{"compound": "CdBiS2Br", "space_group": "C2/m", "system": "(100) slab, 19.9 Å thick", "method": "r²SCAN", "average nearest-neighbor distance [angstrom]": 2.618, "geometric slab thickness excluding atomic radii [angstrom]": 17.96, "shortest interatomic contact [angstrom]": 2.493}
{"compound": "4H-NbSe2", "system": "2D slab, 2L", "measured": "NbSe2 (P63/mmc): work function = 5.9 eV", "method": "r²SCAN", "work function [eV]": 5.75}